{"compound": "rhombohedral BiSbSeTe2", "space_group": "R3m, rhombohedral", "system": "nanosheet, 1L", "method": "PBE+D3(BJ)", "theoretical Eg (direct) [eV]": 1.254}
{"compound": "Si5C3Ge2", "space_group": "C2", "method": "LAK", "theoretical Eg (direct) [eV]": 1.125}
{"compound": "rhombohedral Sc3AlN4", "space_group": "R-3m, rhombohedral", "method": "PW91", "theoretical Eg (direct) [eV]": 1.524}
{"compound": "In4Se3S", "space_group": "C2/m", "system": "sheet, 1 layer", "method": "PBE+D3(BJ)", "theoretical Eg (direct) [eV]": 1.757}
{"compound": "CaAl2Si2-type BaCd2As2", "system": "(10-11)-oriented surface, film thickness 10.6 Å", "method": "HSE06", "theoretical Eg (direct) [eV]": 1.255, "observed": "bulk BaCd2As2 (P-3m1): band gap = 0.73 eV (powder, photoluminescence)"}
{"compound": "rhombohedral Ga2Al2As3Sb", "space_group": "R3m, rhombohedral", "system": "(11-20)-oriented surface, film thickness 4.2 Å", "method": "LDA", "theoretical Eg (direct) [eV]": 1.733}
{"compound": "Lu4S5O", "space_group": "C2", "system": "(100) surface, 4.9 Å film", "method": "HSE06+D3(BJ)", "theoretical Eg (direct) [eV]": 3.290}
{"compound": "rhombohedral MgHgSeTe", "space_group": "R3m, rhombohedral", "method": "HSE06", "theoretical Eg (direct) [eV]": 0.488}